First-principles data

Crystal, Space group, observed, Method, Remark, Maximum zone-center phonon frequency (no LO-TO splitting) [cm^-1]
SrCa(O2)2, P2/c, -, DFT-HSE06, without LO-TO splitting, 951
VO2F, Cc, -, r2SCAN+rVV10, without LO-TO splitting, 1016
RbBr₃, P2/m, -, r2SCAN+rVV10, without LO-TO splitting, 212
BaP₂O₅F₂, C2, -, DFT-r2SCAN, without LO-TO splitting, 1267
Cs₂CaF₄, I4/mmm, -, r2SCAN+rVV10, without LO-TO splitting, 414
3R-LaCuO₂, -, "highest zone-centre phonon = 652 cm⁻¹ (3-layer polytype, powder, Raman)", DFT-HSE06, without LO-TO splitting, 642
6R-PbI₂, -, "PbI2 (layered hexagonal, P-3m1): highest zone-centre phonon = 94.1 cm⁻¹ (film, 300 K, Raman)", r2SCAN+rVV10, without LO-TO splitting, 114
LiB₆C, Amm2, -, DFT-r2SCAN, without LO-TO splitting, 1580
AgCuThTe₃, Cmcm, -, r2SCAN+rVV10, without LO-TO splitting, 166
CsBr₂F, P4/mmm, -, DFT-r2SCAN, without LO-TO splitting, 276
Rb₂NiTe₂, Immm, -, DFT-r2SCAN, without LO-TO splitting, 233
KCuZrSe₃, Cmcm, -, DFT-r2SCAN, without LO-TO splitting, 233
Be2SbI, I-42d, -, r2SCAN+rVV10, without LO-TO splitting, 590
NbO₂(ClO₂), P2₁, -, r2SCAN+rVV10, without LO-TO splitting, 919
LuScW₂N₆, C2/c, -, r2SCAN+rVV10, without LO-TO splitting, 1062
ZnGa₂SiP₄, I-42m, -, r2SCAN+rVV10, without LO-TO splitting, 478
Al₂TeS₄, P4₂/mnm, -, r2SCAN+rVV10, without LO-TO splitting, 519
BeAl2Se4, Fd-3m, -, r2SCAN+rVV10, without LO-TO splitting, 465
FeSiSe, Pmn2₁, -, DFT-r2SCAN, without LO-TO splitting, 423
Ag3CuS2, I41/amd, -, DFT-r2SCAN, without LO-TO splitting, 376
Dy₃WO₆(BO₃), P6₃, -, DFT-r2SCAN, without LO-TO splitting, 1346
cubic perovskite RbMgF3, Pm-3m, -, DFT-HSE06, without LO-TO splitting, 375
WRe₂Se₄, P-1, -, DFT-r2SCAN, without LO-TO splitting, 290
elpasolite Cs2NaLuBr6, Fm-3m, -, DFT-r2SCAN, without LO-TO splitting, 181